Calculated properties

Task: estimate the DFT-PBEsol result for Ag$_{4}$Be$_{2}$SiGeTe$_{8}$ [Amm2].
Answer: formation energy -0.06 eV per atom

Q: What does DFT-PBEsol give for Zn$_{4}$Hg$_{3}$Te$_{7}$ [Cm] (remark: doubtful: the gap is so narrow that the bands may be inverted)?
A: The hole mass (harmonic mean over directions) is 0.060 m_e.

Q: What does DFT-PBEsol give for FeGe2 [I4/mcm]?
A: The density of states within about 0.2 eV of the Fermi level is 0.489 states/eV per atom, the spin polarisation near the Fermi level is -24.90 % and the largest spin moment on one atom is 1.167 μB.
In the lab, it shows an ordered moment of 1.2 μB (for Fe).

Q: What does DFT-PBEsol give for β-Zr [Im-3m]?
A: The calculated band gap is 0.00 eV.
In the lab, it shows a band gap of 0 eV (β (bcc), metallic, no gap).

Q: What does DFT-HSE06 give for PbS [R3m]?
A: The calculated smallest direct gap is 2.431 eV and the hole mass (harmonic mean over directions) is 0.583 m_e.
Measurements on PbS (Fm-3m) find a hole mass of 0.1 m_e. Measurements on PbS (rocksalt, Fm-3m) find a smallest direct gap of 0.41 eV (300 K, direct).

Q: What does HSE06+D3 give for WSSe [P3m1] (-0.75% biaxial strain in the (0001) plane)?
A: The electron effective mass is 0.38 electron masses.

Q: What does HSEsol give for monoclinic WZnO$_{4}$ ([001] axis strained by +2%, remaining dimensions unchanged)?
A: The calculated band gap is 4.38 eV.

Q: What does DFT-r2SCAN give for SrMg2Hg6 [Immm] (+3.6% biaxial strain in the (001) plane)?
A: The lattice constant a is 4.012 Å, the lattice constant b is 8.616 Å, the lattice constant c is 13.53 Å, the density is 9.513 g/cm³, the mean distance to the nearest neighbour is 2.939 Å and the shortest distance from Hg to its first shell of neighbours is 2.851 Å.

Task: estimate the PBEsol+SOC result for Fe$_{2}$YbO$_{4}$ [R$\bar{3}$m] (remark: 4f moments left out).
Answer: magnetic moment 1.15 μB per atom

Task: estimate the DFT-PBEsol result for URhSn5 [P4/mmm].
Answer: volume 22.7 Å³ per atom

Task: estimate the DFT-PBEsol result for NiNa$_{2}$Cl$_{5}$ [I4mm] (remark: doubtful: it relaxed to a cell whose proportions differ from the given one's by over 8%).
Answer: volume 23.3 Å³ per atom

Task: estimate the PET-OMat-S (machine-learned potential) result for Ni$_{2}$Ge [P$\bar{6}$2m] (-1% isotropic strain within the (0001) plane).
Answer: volume 12.0 Å³ per atom